Simulation summary

| Crystal | Symmetry | Case | Theory | Volume [Å³/atom] | experimental value |
|---|---|---|---|---|---|
| Ti₂P₂O₉ | No. 14 | - | DFT (PBEsol) | 15 | Ti2P2O9 (P-1): volume = 14.88 Å³/atom (diffraction) |
| rhombohedral Bi2Te3 | R-3m | +2.4% uniaxial strain along [0001] | rVV10 | 37 | unstrained Bi2Te3 (R-3m): volume = 33.95 Å³/atom (diffraction) |
| CaSbO₃ | No. 148 | - | DFT (PBEsol) | 14 | - |
| CCl₄ | No. 121 | - | r2SCAN+D3(BJ) | 25 | - |